Relaxed structures from a DFT study of P on Pb's site in Pb2ZrTiO6 (R3m)

They can include metastable forms and reference structures, such as a clean host or a free molecule. Learned potentials proposed many of the starting structures, and made any amorphous part.

A periodic cell (O36PPb11Ti6Zr6, charge +1), relaxed in r2SCAN with forces of up to 0.26 eV/Å left:
60
Lattice="5.7339 -6.621 -4.7477 -2.867 8.2762 -4.7477 5.7339 6.621 4.7477" pbc="T T T"
O 4.168 2.395 -7.943
O 2.976 0.012 -7.354
Ti 2.733 1.633 -6.267
O 4.473 1.005 -5.359
O 5.767 -1.677 -5.28
O 3.056 3.347 -5.311
O 4.207 5.925 -5.295
O 7.065 5.81 -5.236
O 1.34 5.852 -5.214
O 1.609 0.866 -5.055
Pb 5.608 3.313 -4.863
Zr 5.605 0.015 -3.863
Zr 2.787 4.968 -3.909
Zr 8.516 5.137 -3.925
O 7.128 -0.908 -2.869
O 4.47 4.187 -2.911
O 4.199 9.145 -2.87
O 5.8 1.776 -2.847
O 7.223 4.063 -2.783
O 3.008 6.702 -2.828
O 4.123 -0.775 -2.736
Pb 2.605 1.775 -2.685
O 1.52 3.983 -2.676
O 1.438 8.984 -2.727
Pb 8.36 1.811 -2.563
O 7.169 9.053 -2.648
Pb 5.918 -3.194 -2.483
Pb 5.509 6.546 -2.534
Pb -0.135 6.688 -2.469
Ti 2.867 -1.728 -1.587
Ti -0.185 3.362 -1.601
Ti 8.648 -1.585 -1.503
Ti 5.718 3.346 -1.538
Ti 2.859 8.315 -1.497
O 4.264 2.553 -0.578
O 9.936 2.589 -0.574
O 5.795 5.032 -0.594
O 4.392 7.49 -0.581
O 4.292 12.303 -0.574
O 2.425 0.023 -0.472
O 8.411 0.04 -0.544
O 7.119 2.57 -0.503
O 1.58 7.361 -0.465
O 2.965 9.891 -0.473
O 1.247 2.126 -0.439
Pb 8.337 4.939 -0.244
Pb 2.628 5.192 -0.163
Pb 5.504 9.91 -0.209
Pb 5.972 -0.068 -0.12
P 0.913 0.549 -0.03
Zr 8.728 1.602 0.842
Zr 3.148 1.82 0.905
Zr 5.637 6.622 0.928
O 8.536 3.385 1.939
O 7.124 5.617 1.883
O 4.098 5.732 1.874
O 5.775 8.396 1.885
O 4.439 10.765 1.859
O 2.692 3.357 2.012
Pb 5.987 3.371 2.222

A periodic cell (O78PPb25Ti13Zr13, charge +1), relaxed in r2SCAN:
130
Lattice="11.4679 -3.3105 4.7477 8.6009 1.6552 -9.4954 2.867 8.2762 9.4954" pbc="T T T"
Ti 8.527 1.602 -6.251
O 10.225 1.02 -5.367
O 8.808 3.368 -5.386
O 13.014 0.751 -5.286
O 15.818 0.863 -5.294
O 7.321 0.846 -5.116
Pb 11.356 3.222 -4.815
Zr 17.353 -0.054 -3.87
Zr 11.497 -0.001 -3.88
Zr 8.606 4.93 -3.895
O 15.679 -0.769 -2.9
O 11.523 1.771 -2.882
O 17.243 1.754 -2.895
O 7.082 4.082 -2.867
O 10.146 4.1 -2.879
O 12.98 -0.902 -2.823
O 5.73 1.739 -2.85
O 12.848 4.158 -2.768
O 18.666 -0.883 -2.638
Pb 14.426 1.529 -2.466
Pb 8.634 1.555 -2.461
Pb 11.418 6.497 -2.446
Ti 14.3 -1.676 -1.502
Ti 5.826 3.347 -1.531
Ti 11.492 3.285 -1.487
Ti 17.187 3.282 -1.503
O 14.346 -0.019 -0.552
O 10.02 2.449 -0.587
O 15.79 2.417 -0.576
O 4.273 2.469 -0.61
O 18.65 2.489 -0.573
O 17.154 4.961 -0.572
O 12.963 7.272 -0.572
O 2.473 -0.014 -0.497
O 8.546 -0.017 -0.536
O 7.146 2.468 -0.543
O 12.884 2.46 -0.503
O 11.418 4.916 -0.524
O 9.982 7.362 -0.548
Pb 5.934 -0.08 -0.064
Pb 11.475 -0.112 -0.066
Pb 17.139 -0.037 -0.081
P 0.961 0.534 -0.085
Pb 14.251 4.982 -0.066
Pb 8.706 5.052 -0.078
Zr 8.646 1.691 0.866
Zr 14.314 1.678 0.889
Zr 3.146 1.831 0.919
Zr 17.19 6.61 0.881
Zr 11.478 6.789 0.863
O 1.316 0.765 1.506
O 11.394 -1.561 1.84
O 15.83 0.69 1.841
O 4.36 0.697 1.932
O 7.094 0.813 1.868
O 10.168 0.813 1.904
O 8.534 3.412 1.902
O 14.373 3.385 1.912
O 20.073 3.376 1.871
O 12.905 5.633 1.857
O 18.642 5.638 1.885
O 10.011 5.682 1.856
O 7.297 5.792 1.886
O 15.631 5.787 1.891
O 12.933 0.627 1.986
O 2.842 3.428 1.979
O 11.554 8.304 2.11
Pb 14.482 -1.477 2.154
Pb 11.514 3.611 2.196
Pb 8.668 -1.705 2.311
Pb 5.98 3.37 2.313
Pb 17.267 3.369 2.291
Pb 8.448 8.28 2.298
Pb 14.394 8.359 2.315
Ti 11.4 0.062 3.188
Ti 14.353 5.016 3.231
Ti 5.813 -0.011 3.264
Ti 8.641 5.003 3.255
Ti 20.089 4.974 3.251
O 12.765 -1.199 4.23
O 9.997 -0.796 4.155
O 5.792 1.677 4.176
O 17.191 1.653 4.176
O 12.939 4.082 4.163
O 15.743 4.131 4.209
O 18.635 4.106 4.162
O 7.198 4.174 4.18
O 10.083 4.177 4.178
O 14.247 6.643 4.172
O 19.949 6.609 4.189
O 8.639 6.659 4.178
O 11.557 1.538 4.293
O 4.344 4.282 4.262
Pb 14.345 1.92 4.632
Pb 8.601 1.586 4.715
Pb 5.637 6.562 4.673
Pb 11.448 6.665 4.706
Pb 17.32 6.715 4.695
Zr 5.714 3.247 5.618
Zr 11.462 3.304 5.597
Zr 17.221 3.323 5.612
Zr 8.566 8.25 5.676
O 7.284 2.431 6.614
O 13.048 2.524 6.612
O 15.719 2.46 6.64
O 5.886 5.042 6.65
O 11.573 5.078 6.626
O 4.332 7.223 6.598
O 12.764 7.534 6.615
O 9.972 2.472 6.655
O 17.362 5.076 6.651
O 10.079 7.351 6.675
O 7.012 7.507 6.715
Pb 8.559 4.853 7.047
Pb 11.499 0.049 7.064
Pb 14.22 4.912 7.053
Ti 5.725 6.51 7.918
Ti 14.365 1.683 8.014
Ti 11.461 6.581 7.993
O 12.896 0.941 8.949
O 14.338 3.377 8.906
O 12.966 5.859 8.905
O 18.731 5.873 8.921
O 10.059 5.764 8.954
O 15.839 5.781 9.005
O 7.173 5.87 8.95
Pb 11.444 3.23 9.453
Zr 14.328 4.926 10.432
O 12.733 4.107 11.365
O 8.698 6.706 11.383

A periodic cell (O36PPb11Ti6Zr6, atomic moments summing to 0.6 μB), relaxed in r2SCAN with forces of up to 0.20 eV/Å left:
60
Lattice="5.7339 -6.621 -4.7477 -2.867 8.2762 -4.7477 5.7339 6.621 4.7477" pbc="T T T"
O 4.021 2.44 -7.888
Ti 2.733 1.608 -6.191
O 4.497 0.984 -5.399
O 5.769 -1.636 -5.344
O 1.362 5.714 -5.265
O 4.222 5.873 -5.305
O 3.057 3.268 -5.201
O 7.066 5.785 -5.244
O 1.654 0.804 -4.952
Pb 5.595 3.338 -4.868
P 6.047 -5.733 -4.522
Zr 5.631 0.032 -3.903
Zr 2.796 4.964 -3.912
Zr 8.524 5.148 -3.934
O 4.182 -0.919 -2.861
O 7.125 -0.93 -2.877
O 5.742 1.771 -2.863
O 4.496 4.222 -2.888
O 4.223 9.1 -2.911
O 7.246 4.022 -2.814
O 2.975 6.704 -2.838
Pb 2.553 1.723 -2.682
O 1.535 3.969 -2.659
O 1.42 9.019 -2.703
Pb 8.358 1.842 -2.577
O 8.669 6.645 -2.624
Pb 5.868 -3.068 -2.473
Pb 5.509 6.557 -2.519
Pb -0.138 6.694 -2.505
O 7.044 8.978 -2.445
Ti -0.181 3.423 -1.684
Ti 8.666 -1.641 -1.537
Ti 2.859 -1.544 -1.481
Ti 5.706 3.346 -1.518
Ti 2.865 8.307 -1.504
O 9.848 2.693 -0.691
O 8.45 -0.005 -0.554
O 5.828 4.997 -0.55
O 4.399 7.444 -0.586
O 4.335 12.318 -0.574
O 2.935 -0.018 -0.494
O 7.08 2.46 -0.544
O 4.237 2.611 -0.535
O 1.598 7.38 -0.452
O 3.006 9.903 -0.52
O 1.112 2.178 -0.384
Pb 5.561 10.061 -0.356
Pb 6.006 0.004 -0.116
Pb 8.44 4.886 -0.115
Pb 2.69 5.14 -0.139
Zr 8.839 1.57 0.809
Zr 3.073 1.707 0.836
Zr 5.658 6.63 0.933
O 8.486 3.303 1.847
O 4.472 10.828 1.785
O 4.113 5.71 1.861
O 5.769 8.384 1.92
O 2.683 3.335 1.95
O 7.174 5.675 1.958
Pb 6.077 3.306 2.159
